{"formula": "Au₂IrCoSr₈", "sg": "I4/mmm", "xc": "SevenNet-0 (machine-learned potential)", "B0 [GPa]": 25}
{"formula": "CsC₂N₂Br", "sg": "R-3m", "xc": "HSE06", "calculated direct band gap [eV]": 6.751}
{"formula": "Zr2AlSb3", "sg": "P-4m2", "xc": "PET-MAD-S 1.6 (machine-learned potential)", "lowest zone-center optical phonon frequency (negative if imaginary) [1/cm]": 74.04}
{"formula": "GeSi3", "sg": "P-3m1", "xc": "PBEsol", "Debye temperature from elastic constants [K]": 518.3}
{"formula": "tetradymite-type Bi₂Te₂Se", "xc": "HSE06+D3(BJ)", "calculated electronic band gap [eV]": 0.38, "measured": "band gap = 0.26 eV (tetradymite, rhombohedral, powder, 300 K, diffuse reflectance FT-IR)"}
{"formula": "Be₃HgS₃Se", "sg": "R3m", "xc": "B3LYP", "elastic constant C33 [GPa]": 184.7, "elastic constant C44 [GPa]": 40.28, "Poisson's ratio from the Hill-averaged bulk and shear moduli": 0.252, "longitudinal wave velocity of the polycrystalline aggregate [km/s]": 5.311, "polycrystalline shear wave velocity [km/s]": 3.058, "Debye temperature from elastic constants [K]": 384.5}
{"formula": "VZr2S6", "sg": "P-31m", "xc": "r²SCAN+D3(BJ)", "cell parameter a [Å]": 6.159, "c-axis length [Å]": 5.762, "volumetric mass density [g/cc]": 3.735, "mean nearest-neighbour (NN) spacing [Å]": 2.444, "average bond length from S to its 3 closest atoms [Å]": 2.502}
{"formula": "ordered Mg₀.₅Cd₀.₅GeP₂", "sg": "I-4", "xc": "HSE06", "calculated direct band gap [eV]": 2.207}
{"formula": "PdGa2F6", "sg": "Fm-3m", "xc": "WC", "calculated electronic band gap [eV]": 1.34}
{"formula": "CaF2-type cobalt disilicide", "case": "+1% biaxial strain in the (001) plane", "xc": "r2SCAN", "calculated electronic band gap [eV]": 0.00}
{"formula": "ilmenite-type lithium niobate", "case": "+2% biaxial strain in the (11-20) plane, other dimensions held", "xc": "optB88-vdW", "calculated electronic band gap [eV]": 3.78, "measured": "unstrained LiNbO3 (trigonal, R3c): band gap = 4.0 eV"}
{"formula": "GaSnCsF₆", "sg": "P1", "case": "-1.2% uniaxial strain along [001]", "xc": "CAM-B3LYP", "volume per atom [A^3/atom]": 18.8}
{"formula": "TlKS", "sg": "P3m1", "xc": "r2SCAN", "orientationally averaged effective hole mass (harmonic average) [m_0]": 1.145}
{"formula": "HgNaSbSe₄", "sg": "I-4", "xc": "PBEsol", "remark": "doubtful", "mean high-frequency relative permittivity": 6.605, "static refractive index n(0) averaged over directions": 2.570}
{"formula": "GaAgLaCa", "sg": "F-43m", "xc": "HSEsol", "calculated electronic band gap [eV]": 0.00}
{"formula": "NiCo₃F₄Br₄", "sg": "Cm", "xc": "r²SCAN+rVV10", "formation energy [eV/atom]": -1.48}